Computed values

- CuIr$_{4}$Sr$_{2}$Sb$_{3}$ (P-4m2, #115): SevenNet-l3i5 (machine-learned potential) (remark: without LO-TO splitting) top optical phonon 210 cm-1
- InCu$_{6}$Pt (P-6m2, #187), at 7.5 GPa: GGA-PBEsol density of states within about 0.2 eV of the Fermi level 0.333 states/eV per atom
- Cu$_{2}$Ta$_{3}$ (I4/mmm, #139): EAM (force field) elastic constant C44 66.85 GPa, Poisson's ratio (Hill average) 0.349, longitudinal speed of sound in a polycrystal 3.610 km/s, transverse speed of sound in a polycrystal 1.739 km/s, elastic Debye temperature 232.1 K
- NbAs$_{2}$ (C2/m, #12), started as C2: r2SCAN meta-GGA shortest distance from Nb to another atom 2.670 Å
- Ni$_{2}$VSi$_{3}$ (P-4m2, #115): GGA-PBEsol density of states within about 0.4 eV of the Fermi level 0.662 states/eV per atom
- InAg$_{2}$Gd$_{2}$ (P4/mbm, #127), on the lattice of Gd2Ni2In: GGA-PBEsol mean distance to the nearest neighbour 2.735 Å, mean distance from the Ag site to its 9 nearest neighbours 2.824 Å
- ordered Zn$_{0.25}$Cd$_{0.75}$S$_{0.875}$Se$_{0.125}$ (P3m1, #156): r2SCAN meta-GGA energy of formation -0.8 eV/atom
- Ta5Mo (Cmmm), at 12 GPa: r2SCAN meta-GGA lattice constant a 4.571 Å, lattice constant b 13.71 Å, lattice constant c 3.209 Å, density 16.52 g/cm³, mean distance to the nearest neighbour 2.759 Å, shortest distance from Mo to its first shell of neighbours 2.723 Å
- Co$_{2}$Pt$_{3}$Fe$_{2}$ (C2/m, #12): HSE06 hybrid DFT (remark: doubtful: the cell isn't fully relaxed) density of states within about 0.2 eV of the Fermi level 0.314 states/eV per atom, spin polarisation near the Fermi level -28.74 %, largest spin moment on one atom 3.408 μB
- CoLi$_{3}$C$_{4}$ (Immm, #71): r²SCAN+rVV10 calculated band gap 0.0 eV
- Chevrel-phase Mo$_{6}$NpSe$_{8}$, +1% biaxial strain in the (0001) plane: HSE06 hybrid DFT net moment 0.2 μB/atom
- delta-WN (P-6m2): rSCAN density of states within about 0.2 eV of the Fermi level 0.486 states/eV per atom, mean Fermi velocity 7.388 10⁵ m/s
- CrLiCs$_{2}$H$_{6}$ (P-3m1, #164), spins alternating (10-11) planes: ωB97X largest spin moment on one atom 2.949 μB
- Ni$_{7}$Pt (P-6m2, #187), +2.4% biaxial strain in the (0001) plane: GGA-PBEsol net moment 0.6 μB/atom
- AlCo$_{8}$NbTi$_{2}$ (Fmmm, #69), -1% biaxial strain in the (001) plane: r2SCAN meta-GGA volume 12 Å³/atom
- Pb$_{4}$Pt$_{4}$PdNi$_{3}$ (I4mm, #107), +1.5% biaxial strain in the (100) plane: TM density of states within about 0.4 eV of the Fermi level 0.790 states/eV per atom
- Cd$_{2}$Cu$_{2}$Ba$_{2}$Te$_{5}$ (C2/m, #12): GGA-PBEsol lowest optical phonon at the zone centre (negative if imaginary) 27.04 cm⁻¹
- C4H12Ag2N4O8Pt (P21/c), at 0.5 GPa: HSE06+D3 calculated band gap 2.9 eV
- MnCN$_{2}$ (P6$_{3}$/mmc, #194): r2SCAN meta-GGA (remark: not the ground state) elastic constant C33 341.9 GPa, elastic constant C44 10.68 GPa, largest spin moment on one atom 4.413 μB, Poisson's ratio (Hill average) 0.372
- Ni$_{2}$Cu$_{2}$TeO$_{6}$ (C2/m, #12): HSE06 hybrid DFT energy of formation -0.9 eV/atom
- AgInTeS (I212121), +2% uniaxial strain along [100]: GGA-PBEsol energy relative to the unstrained cell 0.798 meV/atom, uniaxial stress, positive in tension 0.474 GPa
- PtRh$_{2}$Sc$_{3}$ (P4/mmm, #123), -3% biaxial strain in the (001) plane, other dimensions held: LDA (VWN) (remark: doubtful: the k-mesh, or the interpolation on it, may be too coarse) density of states within about 0.2 eV of the Fermi level 0.432 states/eV per atom
- Sr2YScAg4Zn4 (C2/m): r²SCAN+SOC density of states within about 0.4 eV of the Fermi level 0.711 states/eV per atom
- Hf$_{2}$CSe MAX phase: PET-MAD-S 1.6 (machine-learned potential) energy of formation -1.3 eV/atom
- GaHgMn$_{2}$ (P4/mmm, #123): WC net moment 1.4 μB/atom
- ZnMg$_{2}$Sb$_{2}$ (Ibam, #72): PET-OMat-S (machine-learned potential) (remark: without LO-TO splitting) top optical phonon 201 cm-1
- WGe2 (I4/mmm), +1.2% biaxial strain in the (001) plane: HSE06 hybrid DFT calculated band gap 0.0 eV
- ordered Hf$_{0.5}$Ti$_{0.5}$Ag$_{5}$ (I4/mmm, #139), -1% uniaxial strain along [001]: BEEF-vdW density of states within about 0.4 eV of the Fermi level 0.582 states/eV per atom
- ordered Mg$_{0.5}$Cd$_{0.5}$ (R-3m, #166): DFT-LDA volume 20 Å³/atom; vs experiment: Mg0.5Cd0.5 (Pmma): volume 21.31 Å³/atom (diffraction)
- ordered Ba$_{0.5}$Sr$_{0.25}$Ca$_{0.25}$S (Cmmm, #65): GGA-PBEsol volume 28 Å³/atom
- U2NiZnSn2 (P-6m2), +3% biaxial strain in the (0001) plane: GGA-PBEsol strain normal to the (0001) plane -3.148 %
- MnK$_{2}$S$_{2}$ (Ibam, #72), +1.5% uniaxial strain along [100]: r²SCAN0 net moment 1.0 μB/atom